Simulation summary

[PBEsol] La3Sn4Ge2 (C2/m): wavenumber of the lowest-lying optical phonon at the Brillouin zone centre (negative if imaginary) = 53.73 cm⁻¹
[RS-DDH] PbCl2-type CaF2: calculated bandgap = 12.25 eV; vs measured: CaF2 (Fm-3m): band gap 12.6 eV
[r2SCAN+SOC] Ag2CuNTe4 (P-421m): formation energy from the elements = 0.31 eV atom⁻¹
[HSE06] TiPt2S3Se3 (R3): electron effective mass = 1.85 m_0
[PBEsol] Ba2BiNbO6 (I4/m), on the lattice of Ba2TlNbO6: calculated min. direct gap = 2.001 eV; vs measured: Ba2BiNbO6 (double perovskite, R-3): smallest direct gap 3.24 eV (film, UV-vis transmission and reflection)
[PET-MAD-S 1.6 (machine-learned potential)] Rh8Ge (I4/mmm): G_VRH = 97.11 GPa, polycrystalline Young's modulus (Hill) = 255.1 GPa, C11 = 386.6 GPa, C12 = 114.4 GPa, C13 = 183.4 GPa, C33 = 315.7 GPa
[HSE06] Ag7Pb3 (C2/m), at 7.5 GPa: mean atomic volume = 19.3 Å3/atom
[HSE06] Fr9SbAs2 (Immm): ρ = 6.334 g/cm3, average nearest-neighbor distance ⟨d_NN⟩ = 3.924 angstrom, a-axis length = 6.518 angstrom, cell parameter along the b axis = 9.353 angstrom, c-axis length = 19.60 angstrom, mean bond length between the As site and its 14 nearest neighbours = 4.274 angstrom